{"compound": "trigonal Al2Ga4P3As3", "space_group": "P3m1, No. 156", "method": "r2SCAN meta-GGA", "volume [Å³ per atom]": 21.5}
{"compound": "LaBiFe2O6", "space_group": "R3", "system": "no spin", "method": "GGA-PBEsol", "volume [Å³ per atom]": 10.8}
{"compound": "LiAuSb", "space_group": "F-43m", "system": "-1.5% uniaxial strain along [110]", "method": "GGA-PBE", "volume [Å³ per atom]": 22.1}
{"compound": "cubic calcium fluoride", "space_group": "Fm-3m, No. 225", "method": "GGA-PBE", "volume [Å³ per atom]": 14.0, "measured": "volume = 13.59 Å³/atom (diffraction)"}
{"compound": "awaruite (FeNi3)", "system": "uniaxially strained by +0.5% along [001]", "method": "EAM (force field)", "volume [Å³ per atom]": 10.4, "measured": "unstrained FeNi3 (Pm-3m): volume = 11.14 Å³/atom (diffraction)"}
{"compound": "InGa3Al2N6", "space_group": "P3m1", "system": "+1.5% biaxial strain in the (0001) plane", "method": "PET-OMAD-S (machine-learned potential)", "volume [Å³ per atom]": 12.0}
{"compound": "CsRbZrCl6", "space_group": "F-43m", "system": "-1.6% uniaxial strain along [110]", "method": "GGA-PBE", "volume [Å³ per atom]": 32.9}
{"compound": "TaRuIrCo", "space_group": "Pmmm", "system": "+1.2% uniaxial strain along [010]", "method": "PET-OMat-S (machine-learned potential)", "volume [Å³ per atom]": 14.1}
{"compound": "hexagonal MoAlGeN", "space_group": "P-6m2, No. 187", "system": "at a pressure of 1.5 GPa", "method": "DFT-LDA", "volume [Å³ per atom]": 13.0}
{"compound": "InGa3As4", "space_group": "P-43m", "system": "-1.2% biaxial strain in the (001) plane", "method": "GGA-PBEsol", "volume [Å³ per atom]": 23.7}
{"compound": "tetragonal CoAgCaAs2", "space_group": "I-4m2, No. 119", "system": "-1.5% (001) biaxial strain", "method": "SevenNet-l3i5 (machine-learned potential)", "volume [Å³ per atom]": 18.9}
{"compound": "hexagonal cadmium telluride", "system": "optimized starting from the Cmc2_1 phase", "method": "GGA-PBE", "volume [Å³ per atom]": 36.3, "measured": "CdTe (F-43m): volume = 34.01 Å³/atom (diffraction)"}
{"compound": "hexagonal zinc indium sulfide", "space_group": "P6_3mc, No. 186", "system": "uniaxially strained by -3% along [1-100]", "method": "r²SCAN+rVV10", "volume [Å³ per atom]": 22.5, "measured": "unstrained ZnIn2S4 (P63mc): volume = 22.63 Å³/atom (diffraction)"}
{"compound": "hexagonal GaInY2O6", "space_group": "P-6m2, No. 187", "system": "at a pressure of 6 GPa", "method": "DFT-LDA", "volume [Å³ per atom]": 12.5}
{"compound": "hexagonal Ga2CuAuO4", "space_group": "P-6m2, No. 187", "system": "at a pressure of 9 GPa", "method": "PET-OMat-S+D3(BJ) (machine-learned potential)", "volume [Å³ per atom]": 11.1}
{"compound": "Na2PdAs2", "space_group": "Cmcm", "method": "GGA-PBEsol", "volume [Å³ per atom]": 22.2}